First-principles data

Formula  Symmetry  System  Method  Result  lab value
rock-salt caesium bromide  -  -  DFT-PBEsol  VRH Poisson's ratio 0.304; longitudinal sound speed in the polycrystalline material 2.311 km s⁻¹; transverse acoustic velocity v_T in polycrystalline form 1.227 km s⁻¹; Debye temperature from elastic constants 113.4 K  CsBr (CsCl structure, Pm-3m): Poisson's ratio 0.266 (polycrystal, 298 K, Voigt-Reuss-Hill average of single-crystal constants, from single-crystal elastic constants), longitudinal speed of sound 2.464 km/s (polycrystal, derived from elastic constants and density, VRH average); CsBr (CsCl type, Pm-3m): transverse speed of sound 1.408 km/s (single crystal, 298 K, Hill average of single-crystal constants, ultrasonic pulse); CsBr (Pm-3m): Debye temperature 144 K (calorimetric, approximate high-temperature limit)
Mo2NbW  P2/m, #10  -  DFT-r2SCAN  VRH Poisson's ratio 0.307; longitudinal sound speed in the polycrystalline material 5.853 km s⁻¹; transverse acoustic velocity v_T in polycrystalline form 3.087 km s⁻¹; Debye temperature from elastic constants 406.0 K  -
rock-salt SrTe  Fm-3m  -1.2% biaxial strain in the (110) plane  DFT-PBEsol  VRH Poisson's ratio 0.253; longitudinal sound speed in the polycrystalline material 3.682 km s⁻¹; transverse acoustic velocity v_T in polycrystalline form 2.117 km s⁻¹; Debye temperature from elastic constants 213.1 K  -
Au2S  Pn-3m  -  DFT-PBEsol  VRH Poisson's ratio 0.480; longitudinal sound speed in the polycrystalline material 2.958 km s⁻¹; transverse acoustic velocity v_T in polycrystalline form 0.574 km s⁻¹; Debye temperature from elastic constants 67.74 K  -
rock-salt KCl  Fm-3m  -  DFT (LDA)  VRH Poisson's ratio 0.292; longitudinal sound speed in the polycrystalline material 4.268 km s⁻¹; transverse acoustic velocity v_T in polycrystalline form 2.315 km s⁻¹; Debye temperature from elastic constants 253.3 K  Poisson's ratio 0.278 (NaCl structure, polycrystal, 298 K, Voigt-Reuss-Hill average of single-crystal constants, from single-crystal elastic constants), longitudinal speed of sound 3.88 km/s (298 K), transverse speed of sound 2.178 km/s (NaCl structure, polycrystal, derived from elastic constants and density, VRH average), Debye temperature 230 K (sylvite)
NaH (sodium hydride)  Fm-3m, #225  -  PET-OMAD-S (machine-learned potential)  VRH Poisson's ratio 0.179; longitudinal sound speed in the polycrystalline material 5.680 km s⁻¹; transverse acoustic velocity v_T in polycrystalline form 3.551 km s⁻¹; Debye temperature from elastic constants 485.8 K  -
K2Pt  Fm-3m, #225  -  DFT-PBEsol  VRH Poisson's ratio 0.298; longitudinal sound speed in the polycrystalline material 2.513 km s⁻¹; transverse acoustic velocity v_T in polycrystalline form 1.347 km s⁻¹; Debye temperature from elastic constants 137.0 K  -
RbCl  Pm-3m  -  DFT-PBE  VRH Poisson's ratio 0.283; longitudinal sound speed in the polycrystalline material 2.977 km s⁻¹; transverse acoustic velocity v_T in polycrystalline form 1.637 km s⁻¹; Debye temperature from elastic constants 171.1 K  RbCl (Fm-3m): longitudinal speed of sound 3.08 km/s (298 K), Debye temperature 165 K (calorimetric, low-temperature limit); RbCl (rock salt, Fm-3m): Poisson's ratio 0.299 (298 K, Hill average from single-crystal stiffnesses, ultrasonic pulse), transverse speed of sound 1.643 km/s (295 K, Hill average from single-crystal stiffnesses, ultrasonic pulse)
B2 CoAl  Pm-3m  -  PET-OMAD-S (machine-learned potential)  VRH Poisson's ratio 0.238; longitudinal sound speed in the polycrystalline material 7.237 km s⁻¹; transverse acoustic velocity v_T in polycrystalline form 4.244 km s⁻¹; Debye temperature from elastic constants 625.3 K  Debye temperature 630 K (calorimetric, adiabatic low-temperature calorimetry)
cubic zinc monoselenide  -  -  DFT-PBEsol  VRH Poisson's ratio 0.309; longitudinal sound speed in the polycrystalline material 4.396 km s⁻¹; transverse acoustic velocity v_T in polycrystalline form 2.312 km s⁻¹; Debye temperature from elastic constants 273.4 K  Poisson's ratio 0.28 (zinc blende), longitudinal speed of sound 4.37 km/s, transverse speed of sound 2.46 km/s, Debye temperature 273 K
K3OI  Pm-3m, #221  -  DFT-PBEsol  VRH Poisson's ratio 0.224; longitudinal sound speed in the polycrystalline material 3.683 km s⁻¹; transverse acoustic velocity v_T in polycrystalline form 2.196 km s⁻¹; Debye temperature from elastic constants 234.9 K  -
sphalerite-type cadmium(II) selenide  -  biaxially strained by -0.5% in the (001) plane  DFT-PBEsol  VRH Poisson's ratio 0.366; longitudinal sound speed in the polycrystalline material 3.568 km s⁻¹; transverse acoustic velocity v_T in polycrystalline form 1.642 km s⁻¹; Debye temperature from elastic constants 181.3 K  unstrained CdSe (P63mc): Poisson's ratio 0.37, longitudinal speed of sound 3.86 km/s (300 K), transverse speed of sound 1.54 km/s (single crystal, 300 K, piezoelectrically active shear mode), Debye temperature 180 K
ScLa3N  Pm-3m, #221  -  DFT-PBEsol  VRH Poisson's ratio 0.262; longitudinal sound speed in the polycrystalline material 4.239 km s⁻¹; transverse acoustic velocity v_T in polycrystalline form 2.406 km s⁻¹; Debye temperature from elastic constants 267.5 K  -
antifluorite dipotassium selenide  -  -  DFT-PBEsol  VRH Poisson's ratio 0.290; longitudinal sound speed in the polycrystalline material 3.529 km s⁻¹; transverse acoustic velocity v_T in polycrystalline form 1.918 km s⁻¹; Debye temperature from elastic constants 192.3 K  -
Cs2GeF6 (caesium hexafluorogermanate)  Fm-3m, #225  -  DFT-PBEsol  VRH Poisson's ratio 0.327; longitudinal sound speed in the polycrystalline material 2.485 km s⁻¹; transverse acoustic velocity v_T in polycrystalline form 1.260 km s⁻¹; Debye temperature from elastic constants 155.3 K  -
cubic perovskite cesium calcium tribromide  -  -  DFT-PBEsol  VRH Poisson's ratio 0.274; longitudinal sound speed in the polycrystalline material 3.167 km s⁻¹; transverse acoustic velocity v_T in polycrystalline form 1.767 km s⁻¹; Debye temperature from elastic constants 177.7 K  -
AlRu2W  Fm-3m, #225  -  DFT-PBEsol  VRH Poisson's ratio 0.403  -
perovskite potassium trifluoromagnesate  -  -  DFT-PBEsol  VRH Poisson's ratio 0.236; longitudinal sound speed in the polycrystalline material 6.624 km s⁻¹; transverse acoustic velocity v_T in polycrystalline form 3.895 km s⁻¹; Debye temperature from elastic constants 551.6 K  Poisson's ratio 0.233 (cubic perovskite, 293 K, Hill average of single-crystal elastic constants, ultrasonic pulse), longitudinal speed of sound 6.683 km/s (cubic perovskite, 298 K, Hill average of single-crystal elastic constants, ultrasonic pulse), transverse speed of sound 3.934 km/s (cubic perovskite, 293 K, Hill average of single-crystal elastic constants, ultrasonic pulse), Debye temperature 570 K (120 K, from elastic constants, VRH average of Reshchikova's)
Be2Ge  Fm-3m, #225  -  DFT-PBEsol  VRH Poisson's ratio 0.276; longitudinal sound speed in the polycrystalline material 6.484 km s⁻¹; transverse acoustic velocity v_T in polycrystalline form 3.609 km s⁻¹; Debye temperature from elastic constants 514.1 K  -
CdY  Pm-3m, #221  -  DFT-PBEsol  VRH Poisson's ratio 0.301; longitudinal sound speed in the polycrystalline material 3.942 km s⁻¹; transverse acoustic velocity v_T in polycrystalline form 2.103 km s⁻¹; Debye temperature from elastic constants 239.0 K  -
BN  F-43m  -  DFT-PBE  VRH Poisson's ratio 0.117; H_V (empirical estimate) 57.61 GPa; longitudinal sound speed in the polycrystalline material 15.94 km s⁻¹; transverse acoustic velocity v_T in polycrystalline form 10.50 km s⁻¹; Debye temperature from elastic constants 1888 K  Poisson's ratio 0.12 (cubic, polycrystal, 298 K), Knoop hardness 4500 kgf/mm² (cubic, 298 K), longitudinal speed of sound 16365 m/s, or 16.365 km/s (cubic, polycrystal, sintered single-phase compact), transverse speed of sound 10780 m/s (zinc blende, average calculated from measured elastic moduli), Debye temperature 1700 K (zincblende)
3C-SiC  F-43m  +1% uniaxial strain along [110]  DFT-PBEsol  VRH Poisson's ratio 0.166; longitudinal sound speed in the polycrystalline material 12.04 km s⁻¹; transverse acoustic velocity v_T in polycrystalline form 7.619 km s⁻¹; Debye temperature from elastic constants 1143 K  SiC (3C, F-43m): Poisson's ratio 0.17 (298 K, isotropic aggregate average from single-crystal elastic constants); unstrained SiC (3C, F-43m): Debye temperature 1200 K; unstrained SiC (cubic, F-43m): longitudinal speed of sound 11.2 km/s; unstrained SiC (phase not stated): transverse speed of sound 7.52 km/s (ceramic, 293 K, sintered)
rock-salt lanthanum monophosphide  -  -  DFT-PBEsol  VRH Poisson's ratio 0.253; longitudinal sound speed in the polycrystalline material 5.128 km s⁻¹; transverse acoustic velocity v_T in polycrystalline form 2.949 km s⁻¹; Debye temperature from elastic constants 326.3 K  -
rock-salt RbF  Fm-3m  -  DFT-PBE  VRH Poisson's ratio 0.273; longitudinal sound speed in the polycrystalline material 3.390 km s⁻¹; transverse acoustic velocity v_T in polycrystalline form 1.894 km s⁻¹; Debye temperature from elastic constants 218.6 K  Poisson's ratio 0.299 (rock salt, 295 K, Hill average of single-crystal constants, ultrasonic pulse), longitudinal speed of sound 3.42 km/s (rock salt, polycrystal), transverse speed of sound 1.82 km/s (rock salt, polycrystal), Debye temperature 216 K (NaCl structure, 298 K, from Debye-Waller factors, X-ray/neutron diffraction or Mossbauer)
antiperovskite InLa3N  -  -  DFT-r2SCAN  VRH Poisson's ratio 0.232; longitudinal sound speed in the polycrystalline material 4.410 km s⁻¹; transverse acoustic velocity v_T in polycrystalline form 2.604 km s⁻¹; Debye temperature from elastic constants 285.8 K  -
rock-salt strontium monosulfide  Fm-3m, #225  -  DFT-PBE  VRH Poisson's ratio 0.228; longitudinal sound speed in the polycrystalline material 5.065 km s⁻¹; transverse acoustic velocity v_T in polycrystalline form 3.008 km s⁻¹; Debye temperature from elastic constants 327.5 K  -
antifluorite dimagnesium germanide  Fm-3m, #225  -  DFT-PBE  VRH Poisson's ratio 0.168; longitudinal sound speed in the polycrystalline material 5.934 km s⁻¹; transverse acoustic velocity v_T in polycrystalline form 3.749 km s⁻¹; Debye temperature from elastic constants 438.4 K  Debye temperature 488 K (calorimetric, specific heat)
cubic potassium calcium trifluoride  -  -  DFT-PBEsol  VRH Poisson's ratio 0.285; longitudinal sound speed in the polycrystalline material 5.813 km s⁻¹; transverse acoustic velocity v_T in polycrystalline form 3.187 km s⁻¹; Debye temperature from elastic constants 410.0 K  -
L12 InAg3  -  -  DFT-PBEsol  VRH Poisson's ratio 0.380; longitudinal sound speed in the polycrystalline material 3.686 km s⁻¹; transverse acoustic velocity v_T in polycrystalline form 1.620 km s⁻¹; Debye temperature from elastic constants 208.8 K  -
Rh2Sr  Fd-3m, #227  -  DFT-PBEsol  VRH Poisson's ratio 0.339; longitudinal sound speed in the polycrystalline material 4.587 km s⁻¹; transverse acoustic velocity v_T in polycrystalline form 2.262 km s⁻¹; Debye temperature from elastic constants 285.8 K  Debye temperature 237 K (calorimetric, T³ term of the low-temperature heat capacity)
germanium-I  -  -  DFT-PBEsol  VRH Poisson's ratio 0.213; longitudinal sound speed in the polycrystalline material 5.008 km s⁻¹; transverse acoustic velocity v_T in polycrystalline form 3.026 km s⁻¹; Debye temperature from elastic constants 351.2 K  Poisson's ratio 0.278 (cubic), longitudinal speed of sound 5.41 km/s, transverse speed of sound 3.18 km/s (298 K, quasi-isotropic), Debye temperature 378 K (diamond, 0 K)
Ca3AsCl3  Pm-3m, #221  -  DFT-PBEsol  VRH Poisson's ratio 0.229; longitudinal sound speed in the polycrystalline material 5.330 km s⁻¹; transverse acoustic velocity v_T in polycrystalline form 3.159 km s⁻¹; Debye temperature from elastic constants 350.1 K  -